DFT results

| Crystal | Space group | experiment | Method | Volume per atom [A^3/atom] |
|---|---|---|---|---|
| CdSbS2Cl | No. 12 | CdSbS2Cl (Pnma): volume 23.80 Å³/atom (293 K, diffraction) | PBEsol | 23.0 |